DFT results

formula; symmetry; case; theory; remark; result; experimental value
Ca2 La1 O6 Ta1; No. 12; -; HSE12; -; calculated electronic band gap 5.40 eV; -
SrYAuSe3; Cmcm; -; HISS; -; orientationally averaged effective hole mass (harmonic average) 0.431 m0; -
Pb3 Si2 Sn5; No. 8; -; optB86b-vdW; -; DOS within ~0.2 eV of EF 0.143 states/eV per atom; -
Al5P2As3; I-4m2; +2% biaxial strain in the (110) plane; DFT-r2SCAN; -; "cell length a 3.962 Å; cell parameter along the c axis 28.51 Å; density 3.131 g cm⁻³; average nearest-neighbor distance 2.435 Å; minimum first-shell distance around Al 2.407 Å; longest Al bond length in the first coordination shell 2.464 Å"; -
Mn1 O6 Sb2; No. 162; -; HISS; -; calculated electronic band gap 3.95 eV; Mn1 O6 Sb2 (P321): band gap = 1.78 eV (nanostructure, photoacoustic spectroscopy)
Lu1 Sc1 Se2; No. 160; -; PET-MAD-S 1.6 (machine-learned potential); without LO-TO splitting; top zone-centre optical mode 239 cm^-1; -
Ge1 Ti3; No. 223; -; DFT-PBEsol; without LO-TO splitting; top zone-centre optical mode 333 cm^-1; -
YAl2GaN4; Pmm2; -; PET-OMAD-S (machine-learned potential); -; cell volume per atom 12.3 A^3/atom; -
Ag1 C2 N3; No. 62; -; DFT-PBEsol; -; "lowest optical phonon frequency at Γ (imaginary shown as negative) -35.45 cm^-1; average high-frequency dielectric constant 3.676; directionally averaged long-wavelength refractive index 1.917"; -
Ac1 Br1 S1; No. 129; under uniaxial strain of -1.2% in the [001] direction; DFT-HSE06; -; "calculated lowest direct band-gap energy E_dir 4.485 eV; total energy per atom referenced to zero strain 1.125 meV/atom; longitudinal stress in uniaxial tension (+) or compression (−) -0.925 GPa"; -
Ca3MgRh4N4; I-42m; -; PET-MAD-S 1.6 (machine-learned potential); -; "S-wave velocity of the polycrystalline material 3.153 km s⁻¹; Debye temperature from elastic wave velocities 425.4 K"; -
In1 O8 Rh3 Sr2; No. 160; -; PBE0-1/3; -; "G_Hill 26.79 GPa; Young's modulus E in the Hill approximation 75.44 GPa; stiffness matrix element C11 246.9 GPa; stiffness matrix element C12 115.3 GPa; stiffness matrix element C13 79.52 GPa; stiffness matrix element C33 202.3 GPa"; -
S1 Te1 Y2; No. 160; -; r2SCAN+SOC; doubtful: the average over energy may be far from the value at the Fermi level itself, and can even change the other way; DOS within ~0.2 eV of EF 0.174 states/eV per atom; -
TlSe-type InGaTe2; I4/mcm; +1% biaxial strain in the (110) plane; HISS; -; "calculated lowest direct band-gap energy E_dir 0.369 eV; total energy per atom referenced to zero strain 1.141 meV/atom; average in-plane stress (tensile positive) 0.579 GPa"; -
Mg1 Pb2 Sn1 Te4; No. 12; -; DFT-r2SCAN; -; cell volume per atom 32.1 A^3/atom; -
H6 La1 Na1 Ru1; No. 216; under +6.75% shear between [001] and [110]; DFT-r2SCAN; -; static εr 12.0; -
Hg2 S1 Se1 Te2 Zn2; No. 6; -; DFT-r2SCAN; -; cell volume per atom 28.0 A^3/atom; -
TiNbWAl; P4mm; -; DFT-r2SCAN; -; "DOS within ~0.2 eV of EF 0.530 states/eV per atom; ⟨vF⟩ 2.757 10⁵ m/s"; -
In2 Ni3 Sb1; No. 191; -; DFT-PBEsol; -; "DOS within ~0.2 eV of EF 0.672 states/eV per atom; G_Hill 48.05 GPa; Young's modulus E in the Hill approximation 127.6 GPa; stiffness matrix element C11 191.7 GPa; stiffness matrix element C12 118.9 GPa; stiffness matrix element C13 70.44 GPa"; -
B1 Bi1 In4 P4; No. 44; -; DFT-r2SCAN; -; DOS within ~0.2 eV of EF 0.112 states/eV per atom; -
Cd1 Nb1 Pd2; No. 123; -; SevenNet-0 (machine-learned potential); -; lowest optical phonon frequency at Γ (imaginary shown as negative) 72.95 cm^-1; -
Hf1 O6 Si1 Sn2; No. 146; -; r2SCAN+rVV10; -; lowest optical phonon frequency at Γ (imaginary shown as negative) 117.6 cm^-1; -
B2 Ba1 Cd1 O6 Sr1; No. 8; -; DFT-r2SCAN; -; ΔHf -2.70 eV/atom; -
SrSnO3; Imma; -; rigid-ion Morse (force field); -; cell volume per atom 13.4 A^3/atom; SrSnO3 (Pnma): volume = 13.13 Å³/atom (diffraction)